Computed values

Within r2SCAN, monoclinic AlIn3Mg2O8 [C2/m] is found to have a volume per atom of 11.7 Å^3/atom.
Within r2SCAN, Cu2MgGeTe4 [I-42m] is found to have a volume per atom of 28.4 Å^3/atom.
Within r2SCAN, Sc2O3 [Pbcn] is found to have a volume per atom of 11.3 Å^3/atom. Experiment gives Sc2O3 (Ia-3) a volume of 11.96 Å³/atom (diffraction).
rhombohedral WMgSiN4 [R3] (nonmagnetic calculation) was studied in r2SCAN, where its volume per atom equals 13.3 Å^3/atom.
Within r2SCAN, rhombohedral NbZrPbAgO6 [R3] is found to have a volume per atom of 13.3 Å^3/atom.
cubic Ir2ZnSe4 [Fd-3m] was studied in r2SCAN, where its volume per atom equals 20.7 Å^3/atom.
rhombohedral AlSiCN [R3m] was studied in HSE06, where its volume per atom equals 10.4 Å^3/atom.
Within r2SCAN, Nb8Re2O7 [P4/mmm] is found to have a volume per atom of 12.8 Å^3/atom.